With PBE, we obtain for MnFePd2 in I-4m2 a magnetic moment of 0.16 μB per atom.

Calculations on Co₂NiO₄ in No. 227 with MS2 yield a magnetic moment of 0.29 μB per atom. Experiment gives it a saturation moment per atom of 0.214 μB (spinel).

With PBEsol, we obtain for Ni₃O₄ in No. 141 (in the Mn₃O₄ lattice) (remark: doubtful: the cells may be in different spin or electronic states, so their differences needn't come from the stated change) a magnetic moment of 0.00 μB per atom.

Calculations on Al₁₀KO₁₇V in No. 8 with r2SCAN yield a magnetic moment of 0.07 μB per atom.

With r2SCAN+rVV10, we obtain for L12 Fe₃Pt a magnetic moment of 2.33 μB per atom. In the lab, Fe3Pt (Pm-3m) shows a saturation moment per atom of 2.2 μB (Cu3Au (L1_2) type, ordered, extrapolated to 0 K, magnetization).

Calculations on Mn₂Te₄Zn in No. 227 (biaxially strained by +1.5% in the (111) plane) with PBE yield a magnetic moment of 1.13 μB per atom.

With r2SCAN, we obtain for BaGd in Pm-3m (-1% biaxial strain in the (001) plane) a magnetic moment of 4.01 μB per atom.

With PBE+SOC, we obtain for CoRh in No. 187 (biaxially strained by +1.5% in the (11-20) plane) a magnetic moment of 1.21 μB per atom.

Calculations on FeLiS₂ in No. 164 ([0001]–[1-100] shear strain: +5.4%) with PBE yield a magnetic moment of 0.25 μB per atom.

With PBE0, we obtain for ScAu2FeO4 in C2/m (+0.5% biaxial strain in the (001) plane) a magnetic moment of 0.00 μB per atom.

Calculations on AlFeLa₂O₆ in No. 123 with PBE yield a magnetic moment of 0.25 μB per atom.

With LDA, we obtain for Co₅Fe₂Ni in No. 123 a magnetic moment of 1.61 μB per atom.

Calculations on MnPS₃ in No. 12 with rev-vdW-DF2 (remark: not the ground state) yield a magnetic moment of 0.98 μB per atom.

With PBE, we obtain for FeMn₂Ni₅ in No. 47 a magnetic moment of 1.34 μB per atom.

Calculations on α-O₅SV (in the ferromagnetic phase) with PBEsol yield a magnetic moment of 0.14 μB per atom.

Calculations on CsMo₂O₈V in No. 164 ([11-20]–[0001] shear strain: +3%) with PBEsol yield a magnetic moment of 0.17 μB per atom.

Calculations on Au₂Ti in No. 139 (biaxially strained by -0.8% in the (001) plane) with PBE yield a magnetic moment of 0.12 μB per atom.

Calculations on CoPt in No. 221 with PBE yield a magnetic moment of 1.14 μB per atom. When CoPt (P4/mmm) is measured, the net moment is 1.2 μB/atom.

With PBE+U, we obtain for AlAu₂Gd in No. 62 a magnetic moment of 0.00 μB per atom.

Calculations on a free-standing 2D crystal of BrOV with PBEsol yield a magnetic moment of 0.67 μB per atom.

With LDA, we obtain for 1T-CrS₂ (+2.4% [1-100] uniaxial strain) a magnetic moment of 0.69 μB per atom.

With PBEsol+D3(BJ), we obtain for CdCu₂O₄Sn in No. 164 (P = 16 GPa) a magnetic moment of 0.00 μB per atom.

Calculations on AuNi₃O₄ in No. 105 with r2SCAN yield a magnetic moment of 0.00 μB per atom.

Calculations on F₆FeZr in No. 225 (in the MnZrF₆ lattice) with PBE yield a magnetic moment of 0.50 μB per atom.